Q: What does r2SCAN+rVV10 give for Ca-doped rocksalt Al0.75Sc0.25N with 12.5% cation substitution and charge-compensating vacancies on 4.17% of the nitrogen sites (cell and ions relaxed to zero stress, single Al30Sc12Ca6N46 SQS cell) (remark: not checked against measurements)?
A: The lattice constant a is 4.284 Å.

Task: estimate the DFT-r2SCAN result for layered hexagonal (held flat) Al0.83Sc0.17N with Gd on 16.7% of the cation sites (stress-free, one quasi-random Al32Sc8Gd8N48 cell) (remark: not checked against measurements).
Answer: lattice constant a 3.483 Å and lattice constant c 4.476 Å

Q: What does DFT-r2SCAN give for Pt5Al3 (space group Pbam) (axes c < a < b)?
A: The lattice constant a is 5.425 Å, the lattice constant b is 10.793 Å and the lattice constant c is 3.972 Å.
Experimentally, it has a = 5.417, b = 10.704, c = 3.956 Å (Ge3Rh5 type, powder XRD with LaB6 standard, on the paper's own axes).

Task: estimate the r2SCAN+rVV10 result for layered hexagonal (held flat) AlN with Zn on 6.25% of the cation sites and Mo on 2.08% of the cation sites (stress-free, one quasi-random Al44Zn3MoN48 cell) (remark: not checked against measurements).
Answer: lattice constant a 3.298 Å and lattice constant c 4.191 Å

Q: What does DFT (LDA) give for perovskite SrTiO3:Hf (1 Hf_Ti per 4 f.u.) ((001) epilayer with +3% biaxial strain, sp. gr. P2, pseudocubic a ≤ b) (remark: not checked against measurements; for one orientation of the dopants; its symmetry isn't settled)?
A: The lattice constant a is 4.020 Å, the lattice constant b is 4.020 Å, the lattice constant c is 3.816 Å, the volume per formula unit is 61.67 Å³ and the mean bond angle at the anions that join octahedra is 163.8 degrees.

Task: estimate the DFT-r2SCAN result for layered hexagonal (held flat) AlN with Y on 4.17% of the cation sites (stress-free, one quasi-random Al46Y2N48 cell) (remark: not checked against measurements).
Answer: lattice constant a 3.323 Å and lattice constant c 4.196 Å

Q: What does DFT (LDA) give for rocksalt Al0.67Sc0.33N with O on 6.25% of the anion sites and compensating vacancies on 2.08% of the cation sites (cell and ions relaxed to zero stress, single Al31Sc16N45O3 SQS cell) (remark: not checked against measurements)?
A: The lattice constant a is 4.175 Å.

Task: estimate the DFT-PBEsol result for B1 scandium monoselenide (remark: the lattice has imaginary phonons at 295 K in one or more functionals).
Answer: lattice constant a 5.396 Å
When it is measured, a = 5.398 Å (NaCl type, 298 K).

Q: What does DFT-PBEsol give for rutile-type TiO2 with 1 Si substituted for Ti per 8 formula units ((001) epi film, biaxial strain 0%, SG C2/m, ideal rutile axes a ≤ b) (remark: not checked against measurements)?
A: The lattice constant a is 4.551 Å, the lattice constant b is 4.551 Å, the lattice constant c is 2.913 Å, the volume per formula unit is 30.16 Å³ and the largest deviation of a cell angle from 90° is 0.3 degrees.

Task: estimate the DFT (LDA) result for rutile TiO2 with 1 Ti replaced by La and 1 by P in a supercell of 8 formula units (lowest-energy arrangement identified, zero stress, space group P1, ideal rutile cell setting with a ≤ b) (remark: not checked against measurements; the rutile cell is partly reconstructed).
Answer: lattice constant a 4.601 Å, lattice constant b 5.353 Å, lattice constant c 2.870 Å, volume per formula unit 34.73 Å³ and largest deviation of a cell angle from 90° 10.1 degrees

Task: estimate the DFT-PBEsol result for rutile-type TiO2 with 2 substitutional Al on the Ti sublattice and 1 vacancy on the O sublattice per 8-formula-unit cell ((101) film, biaxial strain ε = +1%, minimum-energy configuration among those sampled, P1, ideal rutile coordinate system) (remark: not checked against measurements).
Answer: lattice constant a 4.575 Å, lattice constant b 4.594 Å, lattice constant c 2.941 Å, volume per formula unit 30.89 Å³ and largest deviation of a cell angle from 90° 2.0 degrees

Task: estimate the DFT (LDA) result for Gd-doped wurtzite AlN with Gd on 16.7% of cation sites ((0001) film, -1% biaxial strain, one Al40Gd8N48 SQS) (remark: not checked against measurements).
Answer: lattice constant a 3.176 Å and lattice constant c 5.103 Å

Q: What does r2SCAN+rVV10 give for Zn-Si codoped zincblende AlN with 12.5% and 12.5% of the cations replaced, respectively (cell and ions relaxed to zero stress, single Al36Zn6Si6N48 SQS cell) (remark: not checked against measurements)?
A: The lattice constant a is 4.362 Å.

Task: estimate the DFT (LDA) result for rs-AlN with 25 cation% Zn and 25 cation% Si (cell and ions relaxed to zero stress, single Al24Zn12Si12N48 SQS cell) (remark: not checked against measurements).
Answer: lattice constant a 4.042 Å

Q: What does DFT (LDA) give for wurtzite AlN with In on 8.33% of the cation sites ((0001) film at -3% biaxial strain, one quasi-random Al44In4N48 cell) (remark: not checked against measurements)?
A: The lattice constant a is 3.028 Å and the lattice constant c is 5.096 Å.

Task: estimate the r2SCAN+rVV10 result for Zn and Si co-doped wurtzite GaN (8.33% and 8.33% of cation sites, respectively) ((0001) film, +2% biaxial strain, one Ga40Zn4Si4N48 SQS) (remark: not checked against measurements).
Answer: lattice constant a 3.225 Å and lattice constant c 5.106 Å

Q: What does DFT-PBEsol give for layered hexagonal (held flat) AlN with B on 8.33% of the cation sites (stress-free, one quasi-random Al44B4N48 cell) (remark: not checked against measurements)?
A: The lattice constant a is 3.216 Å and the lattice constant c is 4.281 Å.

Task: estimate the DFT (LDA) result for polar orthorhombic (Pca21) ZrO2 with Y on 6.25% of the cation sites, compensating vacancies on 1.56% of the O sites and uncompensated vacancies on 3.12% of the O sites (stress-free, one quasi-random Zr30Y2O61 cell) (remark: not checked against measurements).
Answer: lattice constant a 5.208 Å, lattice constant b 5.024 Å and lattice constant c 5.046 Å

Task: estimate the DFT (LDA) result for perovskite-phase SrHfO3 ((001)-oriented film under -3% biaxial strain, space group I4/mcm, pseudocubic setting with a ≤ b) (remark: not checked against measurements; its symmetry isn't settled).
Answer: lattice constant a 3.916 Å, lattice constant b 3.916 Å, lattice constant c 4.158 Å, volume per formula unit 63.75 Å³ and mean bond angle at the anions that join octahedra 159.7 degrees

Task: estimate the DFT-PBEsol result for Ruddlesden-Popper Sr5Ti4O13 ((001) film clamped to the lattice of SrMoO3, space group Cmc21, the ideal Ruddlesden-Popper cell's axes a ≤ b) (remark: not checked against measurements).
Answer: lattice constant a 3.951 Å, lattice constant b 3.951 Å, lattice constant c 35.363 Å, volume per formula unit 276.03 Å³ and mean bond angle at the anions that join octahedra 171.6 degrees

Q: What does r2SCAN+rVV10 give for wurtzite AlN with Ca on 16.7% of the cation sites and Hf on 16.7% of the cation sites (stress-free, one quasi-random Al32Ca8Hf8N48 cell) (remark: not checked against measurements)?
A: The lattice constant a is 3.298 Å and the lattice constant c is 5.140 Å.

Q: What does DFT-r2SCAN give for LaRhGe2 (space group Cmcm) (axes c < a < b)?
A: The lattice constant a is 4.402 Å, the lattice constant b is 17.262 Å and the lattice constant c is 4.357 Å.

Task: estimate the DFT (LDA) result for perovskite-phase CaHfO3 ((001)-oriented film under -1% biaxial strain, space group P21/m, pseudocubic setting with a ≤ b) (remark: not checked against measurements).
Answer: lattice constant a 3.898 Å, lattice constant b 3.898 Å, lattice constant c 3.968 Å, volume per formula unit 60.25 Å³, mean bond angle at the anions that join octahedra 144.4 degrees and largest deviation of a cell angle from 90° 2.0 degrees

Task: estimate the DFT (LDA) result for B-doped wurtzite Al0.67Sc0.33N with B on 16.7% of cation sites ((0001) film, 0% biaxial strain, one Al24Sc16B8N48 SQS) (remark: not checked against measurements).
Answer: lattice constant a 3.199 Å and lattice constant c 4.764 Å

Task: estimate the DFT-r2SCAN result for L12 TaRh3.
Answer: lattice constant a 3.8649 Å
In the lab, it shows a = 3.86 Å (L1_2).

Task: estimate the RPBE result for Ru (space group Fm-3m).
Answer: lattice constant a 3.829 Å

Q: What does DFT-r2SCAN give for YPt2B (space group P6_222)?
A: The lattice constant a is 5.319 Å and the lattice constant c is 7.971 Å.

Task: estimate the r2SCAN+rVV10 result for perovskite-phase BaSnO3 ((110) film at 0% biaxial strain, space group Pm-3m, pseudocubic axes a ≤ b) (remark: not checked against measurements).
Answer: lattice constant a 4.121 Å, lattice constant b 4.121 Å, lattice constant c 4.121 Å, volume per formula unit 69.98 Å³ and mean bond angle at the anions that join octahedra 180.0 degrees

Q: What does DFT-HSE06 give for Ca and Nb co-doped wurtzite GaN (33.3% and 16.7% of cation sites, respectively) (cell and ions relaxed to zero stress, single Ga24Ca16Nb8N48 SQS cell) (remark: not checked against measurements)?
A: The lattice constant a is 3.468 Å and the lattice constant c is 5.404 Å.

Task: estimate the r2SCAN+rVV10 result for the (010) 180° domain wall in orthorhombic Pca21 Zr0.806Ti0.194O2 (continuous tetragonal order, polar layers lined up across the wall, single disorder realization, 216 sites).
Answer: lattice constant a (of a single domain) 5.277 Å, lattice constant b (of a single domain) 4.997 Å and lattice constant c (of a single domain) 5.039 Å

Task: estimate the DFT-r2SCAN result for zinc blende Al0.83Sc0.17N with compensating vacancies on 2.08% of the cation sites and compensating vacancies on 2.08% of the N sites (stress-free, one quasi-random Al39Sc8N47 cell).
Answer: lattice constant a 4.458 Å

Task: estimate the DFT-PBEsol result for wurtzite GaN with Sc on 25% of the cation sites ((0001) film at +2% biaxial strain, one quasi-random Ga36Sc12N48 cell) (remark: not checked against measurements).
Answer: lattice constant a 3.334 Å and lattice constant c 5.100 Å